According to r²SCAN, W substituting for Hf (W_Hf) (14-fold site) in BGe2Hf6 (space group P31m, no. 157) (1 of 18 replaced) has a DOS within ~0.4 eV of E_F of 0.418 states/eV per atom.
According to r²SCAN, Rh substituting for Ru in NaLa2RuO6 (space group P21/c) (1 in 4) (remark: not the ground state; doubtful) has a substitution energy E_sub of 1.8 eV.
At the r2SCAN+rVV10 level, the (10-10) surface of Sc3FeGa3Sn2 (space group P-62m) (6.0 Å film) shows a DOS within ~0.2 eV of E_F of 0.564 states/eV per atom.
According to MACE-MPA-0 (machine-learned potential), Ag3B2GaO12Zn6 (space group I222, no. 23) has a transverse sound velocity v_t of the polycrystalline aggregate of 2.671 km/s and an elastic Debye temperature θ_D of 395.2 K.
At the WC level, palladium (space group Fm-3m, no. 225) shows a DOS within ~0.4 eV of E_F of 1.802 states/eV per atom.
According to HSE06, iridium diboride (space group Pmmn, no. 59) has a DOS within ~0.2 eV of E_F of 0.216 states/eV per atom.
According to PBEsol, B incorporated on the Zn sublattice in hexagonal zinc selenide (1 of 18 replaced) (remark: doubtful) has a substitution energy E_sub of 3.3 eV.
According to r²SCAN, the (100) surface of LaNiRuGe2 (space group I-4m2) (6.1 Å film) has a nearest-neighbor distance averaged over all atoms of 2.477 Å, a slab thickness between the outermost nuclei of 4.658 Å and a shortest interatomic distance of 2.294 Å.
According to r2SCAN+rVV10, a neutral Mg monovacancy (V_Mg) (site 1 of 2) in AlMg3Pd12 (space group P4/mmm, no. 123) (32-atom supercell) has a DOS within ~0.4 eV of E_F of 0.810 states/eV per atom.
At the r²SCAN level, the (010) surface plane of AlCe2Ru2 (space group Cmce, no. 64) (t_film = 9.9 Å) shows a DOS within ~0.2 eV of E_F of 2.321 states/eV per atom.
According to r2SCAN+D4, LaO2 (space group Amm2, no. 38) (remark: doubtful: it includes the strain energy of another functional's geometry) has a heat of formation of -3.2 eV/atom.
At the r²SCAN level, a neutral Mg monovacancy (v_Mg) in Mg2O3V (space group Immm, no. 71) (pure-element reservoirs, 48-atom supercell) shows a formation enthalpy of 2.3 eV.
According to MACE-MPA-0 (machine-learned potential), Co6HfZn5 (space group Cmmm, no. 65) has a lowest optical-branch frequency at the BZ center (negative for an imaginary mode) of 50.45 cm-1.
According to HISS, neutral Zn on the Ga site (Zn_Ga) in AuGaTiZn (space group Pmmm, no. 47) (32-atom supercell) has a DOS within ~0.4 eV of E_F of 0.452 states/eV per atom.
At the HSE06 level, a slab cut parallel to the (110) plane of CoGaSc2 (with a thickness of about 9 Å) (remark: not the ground state) shows a magnetic moment of 0.2 μB per atom.
At the HSE06 level, a neutral Ga vacancy (10-fold site) in V5Ga3 (space group Fmmm) (32-atom cell) shows a DOS within ~0.4 eV of E_F of 0.457 states/eV per atom.
According to HSE12s, Al substituting for Ga (Al_Ga) in Au6Ba2GaZn (space group R-3m, no. 166) (1 of 4 replaced) has a DOS within ~0.4 eV of E_F of 0.376 states/eV per atom.
According to PBEsol, Au substituting for Rh (Au_Rh) in IrRhY2 (space group P4/mmm, no. 123) (1 of 8 replaced) has a substitution energy E_sub of -0.1 eV.
According to r2SCAN+D3(BJ), HfSeTe (space group Pm, no. 6) has a mean layer spacing of 6.604 Å.
According to PBEsol, PbF3 (space group Fm-3m) has a cell volume per atom of 22 Å3/atom.
At the r2SCAN+D3(BJ) level, a two-dimensional (2D) nanosheet of ytterbium oxybromide (space group P4/nmm, no. 129) (N = 2 layers) (remark: 4f levels left out) shows an EA of 2.4 eV.
At the r²SCAN level, the (010) surface plane of AlGa2P2Sb (space group Imm2, no. 44) (t_film = 12.0 Å) shows an ionization potential of 4.8 eV.
At the mBEEF level, a (100) film of HfRhPtIn (about 8 Å thick) shows a calculated E_g of 0.0 eV.
According to HSE06, Sr substituting for Ta (Sr_Ta) in M-yttrium tantalate (1 of 4 replaced) has a calculated max. energy gap near E_F of 2.844 eV, a calculated highest occupied to lowest unoccupied eigenvalue gap of 0.200 eV, a total magnetic moment per cell of 3 Bohr magnetons and a largest atomic spin magnetic moment of 0.606 Bohr magnetons. Measurements on undoped YTaO4 (C2/c) find a band gap of 5.0 eV (transmittance).